According to r²SCAN, Ru2Re3O12 (#35) has a mean atomic volume of 10.8 Å3/atom.
At the r2SCAN+rVV10 level, Ag2HgGeTe2Se2 (#5) shows an elastic shear modulus of 13 GPa and a Young modulus of 33 GPa.
According to learned potential, on a structure that it relaxed and DFT didn't, the (10-10) surface of RhAuPb2 (P-3m1) has a CO adsorption energy from a machine learning potential (structure relaxed with that potential, not DFT) of -1.11 eV.
At the r²SCAN level, the (210) surface plane of TiTc2Si (#225) shows a surface energy per unit area of 2.41 J/m2.
According to r2SCAN+rVV10, rock-salt SnTe (Fm-3m) has a B0 of 47 GPa. As measured, it has a bulk modulus of 37.8 GPa (isotropic average of measured elastic constants).
At the r²SCAN level, Sr2Ca4PbSiO2 (I4/mmm) shows a formation energy of -1.63 eV/atom.
According to r²SCAN, Fe2Co3Ga (#164) (elements: metals) has a lowest energy change on exchanging the positions of two dissimilar atoms of 0.21 eV.
According to r²SCAN, BaTi15C12S6 (#162) has a magnetization M of 0.00 μB/atom.
At the r²SCAN level, ScHf4N4 (C2/m) shows an elastic shear modulus of 130 GPa and a Young modulus of 327 GPa.
According to r²SCAN, Sc3TiAs4 (#166) has a mass density of 5.11 g cm⁻³, a formation energy with respect to competing phases of 24 meV/atom, a cohesion energy of 4.97 eV/atom and a density of states at the Fermi level of 0.28 per eV per atom.
At the r²SCAN level, BaBiO3 (P-1) shows a magnetization M of 0.00 μB/atom.
According to r²SCAN, TlCuZn7Be7S16 (#160) has a mass density of 3.84 g cm⁻³, a formation energy with respect to competing phases of 75 meV/atom and a cohesion energy of 3.75 eV/atom.
At the r2SCAN+rVV10 level, BiAl3Te6 (#12) shows a formation energy of -0.41 eV/atom.
According to r²SCAN, the (100) surface plane of Ba6La3Cu6Ta3O25 (#47) has a surface energy per unit area of 1.25 J/m2.
According to HSE06 with independent particles, Cs3K3Ba4Ta2O12 (C2/m) (wavelength: 589) has an absorption coefficient α at λ = 589 nm from the HSE06 band structure of 0 per μm, an independent-particle optical dielectric constant from the HSE06 band structure of 3.48 and an Abbe number from the HSE06 band structure of 36.4.
At the r²SCAN level, Ti4MoN5 (#139) shows a computed Eg of 0.00 eV.